compound, space group, system, functional, remark, theoretical VBM–CBM gap [eV], expt.
(001) orthorhombic BaPdZn2 surface, Cmcm, 15.1 Å film, HSE06, -, 0.0, -
orthorhombic VPd11, Cmmm, -, HSE06, -, 0.0, -
SrCo4Ge6, -, "(001)-cut slab, about 8 Å thick (on the ordered crystal's own axes), with Si for the outermost Ge", vdW-DF-cx, doubtful: the gap is so narrow that the bands may be crossed or inverted, 0.1, -
(100) tetragonal K2LiScCl6 surface, I4/m, 6.9 Å film, HISS, -, 6.3, -
monoclinic ordered BaVNiAs1.5P0.5, C2, -, PBEsol, -, 0.0, -
(110) tetragonal Fe2Co surface, I4/mmm, 4.0 Å film, HSE12s, -, 0.0, -
(100) tetragonal SrRuSi3 surface, I4mm, 6.3 Å film, r2SCAN, -, 0.0, -
NbReS4, P-1, "sheet, 1 layer", HSEsol, -, 0.6, "NbReS4 (alloy, P-6m2): optical gap 1.03 eV (1 layer, FTIR absorption onset)"
(100) orthorhombic ordered In0.8Al0.2P0.8Sb0.2 surface, Imm2, 8.4 Å film, HSE06, -, 1.2, -
Co2Hf3Ge4, C2/m, "(010) surface, 7.9 Å film", HSEsol, -, 0.0, -
(110) tetragonal BSi2P surface, I-42d, 8.8 Å film, r2SCAN+D4, -, 0.0, -
(110) monoclinic CoNi2Sn4 surface, C2/m, 11.3 Å film, HSE06, -, 0.0, -
NbPd, P4/mmm, "(101) surface, 13.8 Å film", HSE06, -, 0.0, -
(100) tetragonal zircon BiVO4 surface, -, 3.7 Å film, HSE06, -, 4.7, -
Rb2TeSe2, Cmc21, -, HSE06, -, 1.6, -
TaNb11, P2/m, -, HSE06, -, 0.0, -